First-principles data

We ran SCAN+rVV10 on orthorhombic TiSi2C3 [No. 44] and found that its volume is 11.2 Å3/atom.
We ran r2SCAN meta-GGA on tetragonal NaAgAl2S4 [No. 82] (remark: doubtful: two programs disagree under PBEsol) and found that its volume is 21.9 Å3/atom.
When triclinic ordered Si0.5Ge0.5O2 [No. 1] (pressure: 4 GPa) is calculated with DFT (PBEsol), the volume is 11.8 Å3/atom.
When tetragonal NaMgAsO4 [No. 82] is calculated with DFT (PBEsol), the volume is 15.4 Å3/atom.
When CuAuTe2 [P3m1] is calculated with DFT-LDA, the volume is 25.7 Å3/atom.
When cubic Zr3Cd [No. 221] is calculated with PET-MAD-S 1.6 (machine-learned potential), the volume is 22.1 Å3/atom.
When PdGa5 [P-62m] is calculated with HSE06 hybrid DFT, the volume is 17.0 Å3/atom. As measured, PdGa5 (I4/mcm) has a volume of 17.33 Å³/atom (diffraction).
When MoN [P63/mmc] (-2.4% biaxial strain in the (10-10) plane) is calculated with r2SCAN meta-GGA, the volume is 9.7 Å3/atom. Experimentally, unstrained MoN (P63mc) has a volume of 10.01 Å³/atom (diffraction).
When trigonal Ta2V2CN [No. 164] is calculated with r2SCAN meta-GGA, the volume is 12.2 Å3/atom.
We ran SCAN+rVV10 on cubic CaPbF6 [No. 225] and found that its volume is 19.9 Å3/atom.
We ran r2SCAN meta-GGA on tetragonal TaSi5Mo2Ru4 [No. 139] and found that its volume is 13.4 Å3/atom.
We ran r2SCAN+rVV10 on hexagonal MoPtSe4 [No. 187] and found that its volume is 21.3 Å3/atom.
We ran MS1 on cubic CuNiSb [No. 216] and found that its volume is 15.8 Å3/atom.
We ran BEEF-vdW on monoclinic In3AlPNSb2 [No. 6] and found that its volume is 26.2 Å3/atom.
We ran HSE06 hybrid DFT on rhombohedral Y2ZnNi3 [No. 166] and found that its volume is 16.2 Å3/atom.
We ran DFT (PBEsol) on tetragonal HfOS [No. 129] and found that its volume is 13.1 Å3/atom.
When trigonal Sn2GeSi9 [No. 156] is calculated with GFN1-xTB (tight binding), the volume is 23.5 Å3/atom.
When Zn5S2Se3 [Imm2] (+1.2% uniaxial strain along [010]) is calculated with Stillinger-Weber (force field), the volume is 21.8 Å3/atom.
When orthorhombic Ba4SiGeO8 [No. 31] (pressure: 16 GPa) is calculated with rigid-ion Morse (force field), the volume is 14.3 Å3/atom.
When tetragonal BeCdSe2 [No. 115] ((001) plane strained biaxially by +0.5%) is calculated with r2SCAN meta-GGA, the volume is 22.6 Å3/atom.
We ran DFT (PBEsol) on BaZnTe2O7 [Ama2] (-1% biaxial strain in the (001) plane) and found that its volume is 13.9 Å3/atom. Measurements on unstrained BaZnTe2O7 (Ama2) find a volume of 14.12 Å³/atom (296 K, diffraction).
When monoclinic Ba2Cu3AgO4 [No. 12] is calculated with r2SCAN meta-GGA, the volume is 17.0 Å3/atom.
We ran r2SCAN meta-GGA on Mo2GaC MAX phase and found that its volume is 13.2 Å3/atom.
We ran DFT (PBEsol) on hexagonal Mg3Sc3Pt2 [No. 189] and found that its volume is 20.0 Å3/atom.